Formula, Space group, System, Method, Remark, Result, measured
CdI2-type iron(II) bromide, -, "atomically thin sheet, layer number N = 1", r²SCAN+rVV10, -, net magnetic moment 1.33 μB per atom, -
trigonal HfSiC2, "P3m1, no. 156", "As substitutional on C (next to 1 Si), 1-in-16 replacement", PBE, -, substitution energy 2.92 eV, -
MgZn2O3, Imm2, "(010) surface, 19.4 Å film", HSE06@PBE, -, computed smallest direct gap 3.330 eV, "MgZn2O3 (alloy, P63mc): band gap 3.99 eV (film, optical transmission)"
trigonal In2SeS, "P3m1, no. 156", "atomically thin sheet, 2L", GLLB-SC, -, mean electron effective mass 0.22 electron masses, -
monoclinic LaLuO3 (lanthanum lutetium oxide), "P21/m, no. 11", "(100) facet, film thickness 11.9 Å", PBEsol, doubtful: it includes the strain energy of another functional's geometry, surface energy 0.76 J/m², -
trigonal Ge6S3Se2Te, "P3m1, no. 156", "neutral vacant Se site (site 1 of 2), 36-site supercell", PBEsol, -, mean outward shift of the defect site's first shell of neighbours -0.136 Å; largest shift of a host atom 0.269 Å, -
AlGa3P4, P-43m, "Si substituting for Ga, 1 in 12", LDA, -, computed widest gap near the Fermi level 1.344 eV; computed gap between filled and empty levels 0.000 eV, -
trigonal Ga3AlN3P, "P3m1, no. 156", "Si substitutional on Ga (site 1 of 3), dopant: Si, 16.7%", PBEsol, -, density of states within about 0.4 eV of the Fermi level 0.131 states/eV per atom, -